Computed values

ordered GaTe0.5Se0.25S0.25 (P3m1, #156) by PBE+D3(BJ) → enthalpy of formation -0.4 eV per atom
ordered Sb2.5PAs2.5Al (R3m, #160) by GGA-PBEsol → enthalpy of formation 0.1 eV per atom
K3ClBr2 (P-6m2, #187), P-6m2-ordered, unlike-pair fraction 19% by PBE+D3(BJ) (remark: doubtful: it includes the strain energy of another functional's geometry) → enthalpy of formation -2.0 eV per atom
Hg2ZnS3 (P3m1, #156) by MS2 (remark: doubtful: it includes the strain energy of another functional's geometry) → enthalpy of formation -0.3 eV per atom
Na2GeO3 (Cmc21, #36) by r2SCAN+D3(BJ) (remark: doubtful: it includes the strain energy of another functional's geometry) → enthalpy of formation -2.0 eV per atom
ThGa (Pm-3m, #221) by rVV10+SOC → enthalpy of formation -0.4 eV per atom
NaBr (P63/mmc), started as wurtzite by PET-MAD-S 1.6 (machine-learned potential) → enthalpy of formation -1.8 eV per atom [experimental value: NaBr (Fm-3m): formation enthalpy = -361 kJ/mol (compiled standard enthalpy)]
ZnSnAs2 (P-4m2, #115) by GGA-PBE → enthalpy of formation -0.2 eV per atom [experimental value: ZnSnAs2 (I-42d): formation enthalpy = -58.6 kJ/mol]
LuYSc2O6 (P4/mmm) by PW91 (remark: doubtful: it includes the strain energy of another functional's geometry) → enthalpy of formation -3.1 eV per atom
PdNi3Si4 (Pm, #6) by r2SCAN meta-GGA (remark: doubtful: it includes the strain energy of another functional's geometry) → enthalpy of formation -0.5 eV per atom
HfSnS4 (Pc, #7) by TPSS (remark: doubtful: it includes the strain energy of another functional's geometry) → enthalpy of formation -0.9 eV per atom
In4PAs2Sb (Pm) by PBE+D3(BJ) (remark: doubtful: it includes the strain energy of another functional's geometry) → enthalpy of formation -0.1 eV per atom
ordered Na0.5Li0.5TaO3 (R3, #146) by MACE-MPA-0 (machine-learned potential) → enthalpy of formation -2.8 eV per atom
Ni2CuIn (F-43m, #216) by MACE-MPA-0 (machine-learned potential) → enthalpy of formation 0.0 eV per atom
TiSiC2 (R3m) by DFT-LDA → enthalpy of formation -0.1 eV per atom
Ba2ZrTiO6 (Amm2) by GGA-PBEsol → enthalpy of formation -3.3 eV per atom
In2GeSiO7 (Cm, #8) by GGA-PBEsol → enthalpy of formation -2.0 eV per atom
ordered SnS0.5Se0.5Te (P3m1, #156) by rev-vdW-DF2 → enthalpy of formation -0.1 eV per atom
AlNbO4 (P-4m2, #115) by r2SCAN meta-GGA → enthalpy of formation -2.9 eV per atom
CsTlCl2 (P-3m1, #164) by GGA-PBE → enthalpy of formation -1.5 eV per atom
Zr2Nb3C2N3 (Cm, #8) by GGA-PBEsol → enthalpy of formation -1.2 eV per atom
RbK2FeF5 (P4/mbm) by PBE+U → enthalpy of formation -2.8 eV per atom
KLaZr2O6 (Amm2, #38) by SevenNet-0+D3(BJ) (machine-learned potential) → enthalpy of formation -3.2 eV per atom
CeRuSi (P4/nmm) by MACE-MPA-0 (machine-learned potential) → enthalpy of formation -0.8 eV per atom
Ba2PSbS6 (Fm-3m, #225) by PET-OMAD-S (machine-learned potential) → enthalpy of formation -0.9 eV per atom
Ga3Al2N2As3 (R3m, #160) by GGA-PBE → enthalpy of formation -0.3 eV per atom
HfTi7Si7Ge (Pm) by GGA-PBEsol → enthalpy of formation -0.8 eV per atom
rock-salt GaP by PET-MAD-S 1.6 (machine-learned potential) → enthalpy of formation 0.0 eV per atom [experimental value: GaP (cubic, F-43m): formation enthalpy = -102 kJ/mol]
ordered Na0.5Li0.5Cl0.5Br0.5 (R3m, #160) by PBE+D3(BJ) (remark: doubtful: it includes the strain energy of another functional's geometry) → enthalpy of formation -1.9 eV per atom
GaBP2 (R3m, #160) by GGA-PBEsol (remark: doubtful: it includes the strain energy of another functional's geometry) → enthalpy of formation -0.1 eV per atom
ordered TiSi0.5Sn0.5 (P-6m2, #187) by rev-vdW-DF2 (remark: doubtful: it includes the strain energy of another functional's geometry) → enthalpy of formation -0.3 eV per atom
Ba2BiTaO6 (C2/m) by GGA-PBE → enthalpy of formation -2.6 eV per atom